Simulation summary

Mg2CdZn2Te5 (I-4m2), Li substitutional on Mg (Li_{Mg}) / derived from HSE06, and from the study of a defect (r²SCAN+rVV10, against HSE06's band edges, with one trapped carrier's self-interaction removed) / energy separation between the dopant's acceptor level and the closer band edge: 0.20 eV
SrNi2Ge2 (I4/mmm) / r²SCAN / shear modulus: 39 GPa / Young's modulus: 99 GPa
Zn3Bi4Sb2 (P-1) / r²SCAN+rVV10 / bulk modulus B0: 39 GPa
Au2InBi (Pm) / r²SCAN / mean atomic volume: 23 Å³/atom
Ag2HgSiTe3Se (Cm) / QSGW / minimum vertical gap Eg,dir in qsGW: 1.28 eV
HoRh6Sb4 (P-6m2) / r²SCAN / D_calc: 10.64 g/cm³ / energy above the convex hull of competing phases: 2 meV/atom / total density of states (TDOS) at EF: 0.49 per eV per atom
SbAsSe3 (P21/c), (010)-oriented surface / r²SCAN+rVV10 / semilocal IP: 5.05 eV / E_vac − E_CBM (semilocal DFT): 4.09 eV
ZnRh2O4 spinel, He interstitial (He_{i}) / r²SCAN / total magnetic moment of the cell with one extra He atom relative to the pristine cell: 0.00 μ_B
TiVO3 (R3c), (10-14)-oriented surface / r²SCAN+U+rVV10 / surface formation energy: 1.9 J/m^2
TiCr2AlC2 (P63/mmc), (10-10)-oriented surface / r²SCAN (remark: on (10−10), next to Al and Cr) / r2SCAN final-state (FS) energy of H2 split into neighbouring adsorbates: -0.80 eV
Hf3GeO8 (I-42m) / G0W0 with spin-orbit coupling / calculated VBM–CBM gap: 6.9 eV
LiGe3AsTe5 (Cm) / optB86b-vdW / mean atomic volume: 26 Å³/atom
InAsTe (Pnma) / HSE06 / calculated smallest valence-to-conduction band separation at the same k-point: 0.77 eV
La2CoO4 (P42/ncm) / r²SCAN / mean atomic volume: 14 Å³/atom [experiment: La2CoO4 (Cmce): volume = 13.50 Å³/atom (diffraction)]
LiCuO (I4/mmm), (110) surface / HSE06, as a correction to r²SCAN / EA (HSE06): 1.91 eV / ionisation energy (IE) of the most stable crystal face calculated with HSE06: 4.34 eV
Ba3Ge4Ta6O26 (P-62m) / r²SCAN / mean atomic volume: 15 Å³/atom
Lu2Ni2In (Cmmm) / r²SCAN / mean atomic volume: 19 Å³/atom
V3Si2O8 (P21/c), neutral missing O atom (Va_{O}), O-rich conditions / r²SCAN / formation energy: 5.7 eV
ZnBeGe2N4 (I-4) / HSE06 / calculated smallest valence-to-conduction band separation at the same k-point: 3.83 eV / calculated band-gap energy (incl. SOC): 3.82 eV
SrIr2Zn9 (I41/amd), (110)-oriented surface / the study of adsorption in HSE06+D4 (starting from r²SCAN's structures) / E_ads of OH (HSE06+D4): -1.17 eV / E_ads(Cl) from HSE06+D4: -2.06 eV / E_ads(Cl) − E_ads(OH) (HSE06+D4): -0.90 eV
CaLaAlO4 (I4mm) / HSE06 / calculated smallest valence-to-conduction band separation at the same k-point: 4.93 eV / calculated band-gap energy (incl. SOC): 4.48 eV
Cs2Zn3S4 (Ibam) / r²SCAN / E_form: -1.2 eV atom⁻¹
BaMgTe2O7 (Ama2) / r²SCAN+rVV10 / E_form: -2.0 eV atom⁻¹
LuRh2Tl (Fm-3m) / r²SCAN / mean atomic volume: 18 Å³/atom
Mg3PdCu (Cmcm) / PBEsol / calculated VBM–CBM gap: 0.0 eV
Fe7Ga3 (R-3m), (0001)-oriented surface / r²SCAN / surface formation energy: 1.5 J/m^2
Mn28Ni (I-43m) / r²SCAN / bulk modulus B0: 73 GPa
Sc4FeAl3 (P4/mmm) / r²SCAN / average energy of a set of vacancies: 1.18 eV
NiInO3 (Pnma) / r²SCAN / mean atomic volume: 10 Å³/atom
Cu3NbTe4 (I-42m) / r²SCAN / D_calc: 6.11 g/cm³ / energy above the convex hull of competing phases: 214 meV/atom / cohesive energy Ec: 3.54 eV atom⁻¹
Pr12Si5Se28 (P1) / HSE06 (remark: 4f levels left out) / calculated band-gap energy (incl. SOC): 1.55 eV
dolomite-type BaTi(BO3)2 / HSE06 / calculated VBM–CBM gap: 4.2 eV